First-principles data

crystal; space group; case; theory; remark; result; measured
thortveitite-type indium digermanate; -; -; PBEsol; -; shortest distance between two atoms 1.736 Å; -
Ga2AlSb3; P3m1; (11-20) surface, 4.4 Å film; r2SCAN; -; ionization energy 5.14 eV; -
hexagonal Pb3Sn (0001) surface; P6_3/mmc; film 11.3 angstroms in thickness; r2SCAN; -; work function 3.96 eV; -
orthorhombic FeNiB2 (100) surface; Pmn2_1; film 6.1 angstroms in thickness; PBE; doubtful; work function 5.19 eV; -
monoclinic TaW; C2/m; -; PBEsol; -; shortest distance between two atoms 2.737 Å; -
trigonal W2Mo2S7Te; P3m1; neutral missing Mo atom (V_Mo) (site 1 of 2), supercell size: 36 atoms, reference: pure elements; optB88-vdW; doubtful: it includes the strain energy of another functional's geometry; formation energy 6.13 eV; -
monoclinic Fe6Co4NiPt; C2/m; -; PBE; doubtful: the cell and its end members may not have kept one structure; energy of mixing from Fe3Co2Ni and Fe3Co2Pt in the Cmmm structure 5.277 meV/atom; -
monoclinic TiSnS4; C2/m; two-dimensional crystal, 2-layer stack; PBE; -; work function 6.34 eV; -
rhombohedral Ba3Sr2Al9; R3m; -; PBE; -; "density of states within about 0.4 eV of the Fermi level 0.470 states/eV per atom; energy of mixing from Sr5Al9 and Ba5Al9 in the R-3m structure 10.29 meV/atom"; -
cubic yttrium(III) oxide; Ia-3; La incorporated on the Y sublattice (La_Y) (site 2 of 2), 1 out of 16; HSE06@PBE; -; "calculated widest gap near the Fermi level 5.633 eV; calculated gap between filled and empty levels 5.633 eV"; undoped Y2O3 (bixbyite, Ia-3): band gap 5.5 eV
monoclinic niobium diphosphide; C2/m; neutral missing P atom (V_P) (4-fold site), 36-atom simulation cell, P-rich chemical potentials; PBEsol; -; formation energy 3.23 eV; -
orthorhombic CoNiGe2 (010) surface; Pmc2_1; film 11.7 angstroms in thickness; r2SCAN; -; density of states within about 0.2 eV of the Fermi level 0.343 states/eV per atom; -
tetragonal SrCu2As2; I4/mmm; Li incorporated on the Cu sublattice (Li_Cu), 1 out of 10; MACE-MPA-0 (machine-learned potential); -; substitution energy -0.92 eV; -
trigonal Si2SbAs3O14; P3; -; PBE; -; formation energy -1.51 eV/atom; -
Sr4SiIBr3; P-43m; neutral Br-on-Si antisite, 36-atom cell; LDA; -; "calculated widest gap near the Fermi level 0.276 eV; calculated gap between filled and empty levels 0.000 eV"; -
rhombohedral zinc silicon nitride (11-20) surface; R3m; film 7.6 angstroms in thickness; optB88-vdW; doubtful: it includes the strain energy of another functional's geometry; surface energy 1.49 J/m2; -
Fe3CoB4; Pm; -; PW91; -; "density of states within about 0.4 eV of the Fermi level 0.736 states/eV per atom; spin polarisation near the Fermi level -57.42 %; largest spin moment on one atom 1.281 μB"; -
Hf5ZrGa2N2; Cm; -; PET-MAD-S 1.6 (machine-learned potential); -; "shear modulus (Hill average) 86.62 GPa; Young's modulus (Hill average) 212.3 GPa; highest zone-centre vibration of the computed cell 521.0 cm⁻¹"; -
TaNbC2; P-6m2; (11-20) surface, 11.0 Å film; r2SCAN; -; density of states within about 0.2 eV of the Fermi level 0.278 states/eV per atom; -
t-tellurium; -; -; PBE+D3(BJ); -; volume 32.0 Å³/atom; volume 34.00 Å³/atom (diffraction)
CuZnO2; -; thin (110)-oriented layer, film thickness ca. 8 Å, Miller indices {110} in the underlying tetragonal lattice, Ge substitution at the outermost Cu positions; optB88-vdW; doubtful: the run may have ended in a false, metastable or unconverged electronic or spin state; work function 4.95 eV; -
hexagonal TaMoS2Se2; P-6m2; Cl incorporated on the S sublattice (Cl_S), 1 out of 8; LDA; doubtful: it includes the strain energy of another functional's geometry; substitution energy -0.75 eV; -
hexagonal Nb3C2N; P6_322; -; PBEsol; -; "density of states within about 0.4 eV of the Fermi level 0.439 states/eV per atom; energy of mixing from NbN and NbC in the P63/mmc structure -8.927 meV/atom"; -
RuRh; R-3m; (11-20) surface, 6.7 Å film; revPBE; doubtful: it includes the strain energy of another functional's geometry; surface energy 2.45 J/m2; -